Computed values

Li2Co3NbO8 (space group P63mc, no. 186), substitutional Ni impurity at the Co site, 1 in every 6 substituted; GGA-PBEsol; unit-cell edge length a: 5.692 Å; unit-cell edge length c: 9.286 Å; mean dopant-site bond length (CN = 6): 1.972 Å; atomic volume change ΔΩ/Ω_0: 0.770 %
Rh2Ga5 (space group P-1, no. 2), neutral Rh-on-Ga antisite defect (12-fold site), 28-atom simulation cell; WC; average DOS within approximately ±0.4 eV of the Fermi level: 0.282 states/eV per atom
Hf2Nb2TiC5 (space group R3m, no. 160), neutral Hf-site vacancy (site 1 of 2), 40-atom cell, μ_i = μ_i(pure element); r²SCAN; formation energy E_f: 7.5 eV
BaVO2H (space group P4/mmm, no. 123), neutral Ba-site vacancy, 30-atom cell, μ_i = μ_i(pure element); HSE06 (remark: doubtful: it includes the strain energy of another functional's geometry); formation energy E_f: 6.3 eV
K2Cd3SnP4 (space group Cm), (010) surface, 4.3 Å film; BEEF-vdW; valence band maximum below the vacuum level: 3.6 eV
Sc6AsP2Sb3 (space group C2/m, no. 12), neutral Sb-on-P antisite defect, 36-atom simulation cell; BEEF-vdW; average DOS within approximately ±0.4 eV of the Fermi level: 0.234 states/eV per atom
dicopper tin trisulfide (010) (space group Fdd2, no. 43), 11.4 Å thick layer; HSE06 (remark: doubtful: it includes the strain energy of another functional's geometry); surface formation energy: 0.4 J m-2
ordered W0.2Mo0.8Rh (space group P4/mmm, no. 123); HSE06; elastic constant C33: 541.6 GPa; elastic constant C44: 206.7 GPa; Poisson's ratio (Voigt–Reuss–Hill average): 0.262
ordered Sc0.25Al0.75N (space group Amm2, no. 38), substitutional P impurity at the N site (next to 4 Al), 1 in every 32 substituted; HSE06; calculated largest E_g near the Fermi energy: 3.341 eV; calculated electronic gap between occupied and empty levels: 3.341 eV
Sn3GeSi8 (space group P3m1, no. 156), substitutional P impurity at the Si site (site 6 of 8), 1 in every 24 substituted; SCAN+rVV10; calculated electronic gap between occupied and empty levels: 0.000 eV
ordered Ga2Se0.5S1.5Te (space group Cm, no. 8); r²SCAN; Se–neighbour distance averaged over the 3 closest atoms: 2.451 Å; S–neighbour distance averaged over the 3 closest atoms: 2.333 Å
Co6Fe3AlIn2 (space group Immm); r2SCAN+rVV10; net spin moment: 1.3 μ_B/atom
La2Zn7Ag (space group Amm2, no. 38); GGA-PBEsol; ΔH_f: -0.3 eV atom⁻¹
CrVO4-type aluminum phosphate, substitutional Sn impurity at the P site, 1 in every 8 substituted; LDA; net magnetic moment of the simulation cell (spin only): 1.001 Bohr magnetons; highest spin moment of any atom: 0.254 Bohr magnetons
TaRh2Ga (space group P4/mmm), (110) surface, 4.1 Å film; HSE06; average DOS within approximately ±0.2 eV of the Fermi level: 0.567 states/eV per atom
Nb4Rh (space group R-3m, no. 166), neutral Rh-site vacancy, 35-atom simulation cell; N12; average DOS within approximately ±0.4 eV of the Fermi level: 0.997 states/eV per atom
Ba3Hf2VO9 (space group P-3m1, no. 164), neutral Hf-site vacancy, 30-atom simulation cell; r²SCAN; spin polarisation near the Fermi level: -30.44 %
ordered Ta0.5Nb0.5Ru2Rh (space group P4/mmm, no. 123), substitutional Ti impurity at the Nb site, 1 in every 4 substituted; HSE06; average DOS within approximately ±0.4 eV of the Fermi level: 0.755 states/eV per atom
PtNi4CuAl4 (010) (space group Amm2, no. 38), 7.6 Å thick layer; GGA-PBEsol; E_vac − E_F: 4.8 eV
InSn3 (space group I4/mmm); GGA-PBEsol; unit-cell edge length a: 4.823 Å; unit-cell edge length c: 9.058 Å; theoretical density: 7.423 g/cc; mean nearest-neighbor separation: 3.308 Å; shortest interatomic distance: 3.308 Å
NaNbRhIn (space group F-43m); r2SCAN+SOC (remark: doubtful); directional harmonic mean hole mass ⟨1/m_h*⟩⁻¹: 0.366 mₑ
eta-Fe5Si3, substitutional Sb impurity at the Fe site (15-fold site), 1 in every 20 substituted; r2SCAN+rVV10; average DOS within approximately ±0.4 eV of the Fermi level: 0.606 states/eV per atom; spin polarisation near the Fermi level: -48.93 %; highest spin moment of any atom: 2.333 Bohr magnetons
TaSn4S5Se5 (space group Cm), sheet, 2 layers; SG4 (remark: doubtful); E_vac − E_F: 5.3 eV
Ba3Cu2Fe2O5Se2 (space group Fmmm, no. 69), substitutional Mg impurity at the Cu site, 1 in every 4 substituted; r²SCAN (remark: not the ground state); average DOS within approximately ±0.4 eV of the Fermi level: 0.175 states/eV per atom; spin polarisation near the Fermi level: -77.50 %; net magnetic moment of the simulation cell (spin only): 18.87 Bohr magnetons; highest spin moment of any atom: 3.784 Bohr magnetons
ordered Mg0.25Hg0.75Se0.25Te0.75 (11-20) (space group R3m, no. 160), 11.3 Å thick layer; r²SCAN; surface formation energy: 0.2 J m-2
HfSi2 (space group C2/c), Sb substituting for Si (next to 4 Hf and 4 Si), 1 in 20; GGA-PBEsol; average DOS within approximately ±0.4 eV of the Fermi level: 0.305 states/eV per atom
cesium lead bromide (space group Cmcm, no. 63); r2SCAN+D3(BJ); atomic volume: 38 A^3/atom [measured: CsPbBr3 (Pnma): volume = 39.66 Å³/atom (293 K, diffraction)]
La2Ni2Ga (space group C2/c), Cd substituting for Ga, 1 in 6; r²SCAN; unit-cell edge length a: 9.610 Å; cell length b: 5.573 Å; unit-cell edge length c: 8.022 Å; mean dopant-site bond length (CN = 4): 2.787 Å; atomic volume change ΔΩ/Ω_0: 1.370 %
CdSiPAs (010) (space group Cc, no. 9), 12.2 Å thick layer; HSE06; mean nearest-neighbor separation: 2.352 Å; slab thickness d between the centres of the outermost atoms: 11.36 Å; shortest interatomic distance: 2.220 Å
TiW (010) (space group Cmme, no. 67), 9.1 Å thick layer; GGA-PBEsol; E_vac − E_F: 4.7 eV
Hf2Ta3 (space group C2/m), (001) surface, 14.5 Å film; LDA; E_vac − E_F: 3.6 eV
Sc5Pd4Si6 (space group C2/m), neutral Si vacancy (next to 2 Pd, 6 Sc and 1 Si), 30-atom cell; r²SCAN; avg. 1NN radial relaxation around the defect (+ outward, − inward): -0.018 Å; maximum host-atom displacement: 0.192 Å